## Li₃Y₃AgCuZn [No. 174]
r2SCAN results
mass density: 4.513 g/cc
avg. NN distance rNN: 2.817 Å
unit-cell parameter a: 7.173 Å
lattice constant c: 4.331 Å
average nearest-neighbor distance at the 12-coordinate Li site: 3.082 Å

## PdCu4 [C2/m]
r2SCAN results
mass density: 9.773 g/cc
avg. NN distance rNN: 2.514 Å
unit-cell parameter a: 8.584 Å
b-axis length: 2.679 Å
lattice constant c: 6.303 Å
lattice angle β of the conventional cell: 122.3 deg

## AlB₄NP₄ [No. 160], under 20 GPa pressure
r2SCAN results
mass density: 3.281 g/cc
avg. NN distance rNN: 1.837 Å
minimum first-shell distance around P: 1.853 Å
maximum first-shell P–neighbour separation r_max: 1.902 Å
volume change: -12.16 %

## La₂NiAlO₆ [No. 148], AFM, alternating (101̄0) planes
r2SCAN results
mass density: 6.835 g/cc
avg. NN distance rNN: 1.995 Å

## Sr₂Sn [No. 62]
r2SCAN results
mass density: 4.245 g/cc
avg. NN distance rNN: 3.383 Å
unit-cell parameter a: 8.462 Å
b-axis length: 5.381 Å
lattice constant c: 10.10 Å
average nearest-neighbor distance at the 9-coordinate Sn site: 3.564 Å
experiment: density 4.29 g/cm³ (NiSiTi type, X-ray diffraction), a = 8.402, b = 5.378, c = 10.078 Å (diffraction, on the paper's own axes)

## TiVPtTe₆ [No. 8]
r2SCAN+D3(BJ) results
mass density: 7.349 g/cc
avg. NN distance rNN: 2.692 Å
unit-cell parameter a: 14.35 Å
b-axis length: 3.828 Å
lattice constant c: 8.999 Å
lattice angle β of the conventional cell: 104.3 deg

## Sn₅SiC₄ [No. 8]
PBEsol results
mass density: 6.578 g/cc
avg. NN distance rNN: 2.038 Å
unit-cell parameter a: 10.37 Å
b-axis length: 3.491 Å
lattice constant c: 9.852 Å
lattice angle β of the conventional cell: 108.5 deg

## MnAg₉Au₂ [No. 123]
PBEsol results
mass density: 11.89 g/cc
avg. NN distance rNN: 2.843 Å
unit-cell parameter a: 4.042 Å
lattice constant c: 12.13 Å
average nearest-neighbor distance at the 12-coordinate Ag site: 2.859 Å

## Ta₃Y₂S₆ [No. 155]
PBEsol results
mass density: 7.532 g/cc
avg. NN distance rNN: 2.525 Å
unit-cell parameter a: 5.772 Å
lattice constant c: 20.93 Å
average nearest-neighbor distance at the 9-coordinate Y site: 2.929 Å

## PdCoSi₄ [No. 166]
r2SCAN results
mass density: 5.464 g/cc
avg. NN distance rNN: 2.325 Å
unit-cell parameter a: 3.842 Å
lattice constant c: 39.62 Å
average nearest-neighbor distance at the 8-coordinate Pd site: 2.478 Å

## Co5Ni4 [I4/mmm]
PBEsol results
mass density: 9.423 g/cc
avg. NN distance rNN: 2.430 Å
unit-cell parameter a: 7.331 Å
lattice constant c: 3.472 Å
average nearest-neighbor distance at the 12-coordinate Co site: 2.445 Å

## Al₅N₂P₂Sb [No. 160]
r2SCAN results
mass density: 3.332 g/cc
avg. NN distance rNN: 2.118 Å
unit-cell parameter a: 3.586 Å
lattice constant c: 46.53 Å
mean first-shell distance ⟨R⟩ for the Al site: 2.154 Å

## KCd₂Hg₂P₃ [No. 166]
r2SCAN results
mass density: 6.295 g/cc
avg. NN distance rNN: 2.690 Å
unit-cell parameter a: 4.360 Å
lattice constant c: 36.43 Å
mean first-shell distance ⟨R⟩ for the P site: 2.640 Å

## Ta4FeIr3 [I4/mmm]
PBEsol results
mass density: 18.49 g/cc
avg. NN distance rNN: 2.725 Å
unit-cell parameter a: 4.048 Å
lattice constant c: 14.87 Å
average nearest-neighbor distance at the 14-coordinate Ta site: 2.919 Å

## PbGeSi₃ [No. 12]
r2SCAN results
mass density: 5.057 g/cc
avg. NN distance rNN: 2.417 Å
unit-cell parameter a: 13.38 Å
b-axis length: 4.075 Å
lattice constant c: 9.996 Å
lattice angle β of the conventional cell: 118.7 deg

## Au₂Bi₂ZrO₄Se₂ [No. 139]
r2SCAN+D3(BJ) results
mass density: 10.32 g/cc
avg. NN distance rNN: 2.454 Å
unit-cell parameter a: 3.808 Å
lattice constant c: 24.96 Å
average nearest-neighbor distance at the 8-coordinate Au site: 2.756 Å

## ZrNiCuIn [No. 216]
r2SCAN results
mass density: 8.620 g/cc
avg. NN distance rNN: 2.739 Å
unit-cell parameter a: 6.324 Å
average nearest-neighbor distance at the 8-coordinate Ni site: 2.739 Å

## Sb₂O₂Se [No. 71]
r2SCAN results
mass density: 5.682 g/cc
avg. NN distance rNN: 2.375 Å
unit-cell parameter a: 3.833 Å
b-axis length: 4.143 Å
lattice constant c: 13.05 Å
average nearest-neighbor distance at the 4-coordinate O site: 2.303 Å

## Co₃Pd₈ [No. 12]
PBEsol results
mass density: 11.38 g/cc
avg. NN distance rNN: 2.600 Å
unit-cell parameter a: 8.454 Å
b-axis length: 3.802 Å
lattice constant c: 9.691 Å
lattice angle β of the conventional cell: 105.5 deg

## Ti₅Cu₄Pt [No. 123]
r2SCAN results
mass density: 7.807 g/cc
avg. NN distance rNN: 2.658 Å
unit-cell parameter a: 3.081 Å
lattice constant c: 15.43 Å
mean first-shell distance ⟨R⟩ for the Cu site: 2.755 Å

## La₂SbSe [No. 227], +1.2% biaxial strain parallel to (001)
r2SCAN results
mass density: 6.120 g/cc
avg. NN distance rNN: 3.136 Å
minimum first-shell distance around Se: 3.113 Å
maximum first-shell Se–neighbour separation r_max: 3.171 Å
ε⊥ (normal to the (001) plane): -0.312 %

## C₄H₁₀ [No. 14], -3.6% biaxial strain parallel to (001)
HSE06+D3 results
mass density: 0.937 g/cc
avg. NN distance rNN: 1.093 Å
minimum first-shell distance around C: 1.090 Å
maximum first-shell C–neighbour separation r_max: 1.096 Å

## Hf5ZrO3 [R3]
r2SCAN results
mass density: 12.34 g/cc
avg. NN distance rNN: 2.295 Å
unit-cell parameter a: 5.569 Å
lattice constant c: 15.51 Å
average nearest-neighbor distance at the 6-coordinate O site: 2.312 Å

## H₅AsCl₂ [No. 44]
rev-vdW-DF2 results
mass density: 1.624 g/cc
avg. NN distance rNN: 1.532 Å
unit-cell parameter a: 6.346 Å
b-axis length: 6.946 Å
lattice constant c: 6.999 Å
average nearest-neighbor distance at the 4-coordinate As site: 1.525 Å

## Hf₃V₂O₁₀ [No. 166]
r2SCAN results
mass density: 8.912 g/cc
avg. NN distance rNN: 2.085 Å
unit-cell parameter a: 3.492 Å
lattice constant c: 42.19 Å
average nearest-neighbor distance at the 8-coordinate V site: 2.081 Å

## W3S2 [I4/mmm]
r2SCAN+rVV10 results
mass density: 12.34 g/cc
avg. NN distance rNN: 2.538 Å
unit-cell parameter a: 2.913 Å
lattice constant c: 19.53 Å
mean first-shell distance ⟨R⟩ for the W site: 2.765 Å

## V₄Mo₃Ru [No. 123]
r2SCAN results
mass density: 8.712 g/cc
avg. NN distance rNN: 2.635 Å
unit-cell parameter a: 3.040 Å
lattice constant c: 12.22 Å
average nearest-neighbor distance at the 14-coordinate Ru site: 2.804 Å

## YNaPb₂S₄ [No. 10]
HSE06 results
mass density: 5.574 g/cc
avg. NN distance rNN: 2.823 Å
unit-cell parameter a: 7.045 Å
b-axis length: 4.087 Å
lattice constant c: 7.137 Å
lattice angle β of the conventional cell: 108.4 deg

## MgTa₂B₆ [No. 191]
r2SCAN results
mass density: 9.159 g/cc
avg. NN distance rNN: 1.988 Å
unit-cell parameter a: 5.318 Å
lattice constant c: 3.339 Å
average nearest-neighbor distance at the 12-coordinate Ta site: 2.438 Å

## Sc₃HfCd₄ [No. 123]
r2SCAN results
mass density: 7.354 g/cc
avg. NN distance rNN: 3.033 Å
unit-cell parameter a: 3.484 Å
lattice constant c: 14.19 Å
average nearest-neighbor distance at the 8-coordinate Cd site: 3.036 Å

## NbTa₄PtAl₂ [No. 6]
r2SCAN results
mass density: 13.15 g/cc
avg. NN distance rNN: 2.621 Å
unit-cell parameter a: 5.094 Å
b-axis length: 5.137 Å
lattice constant c: 5.142 Å
lattice angle β of the conventional cell: 90.01 deg

## CaTaNO₂ [No. 123]
r2SCAN results
mass density: 6.921 g/cc
avg. NN distance rNN: 2.159 Å
unit-cell parameter a: 3.969 Å
lattice constant c: 4.067 Å
average nearest-neighbor distance at the 12-coordinate Ca site: 2.830 Å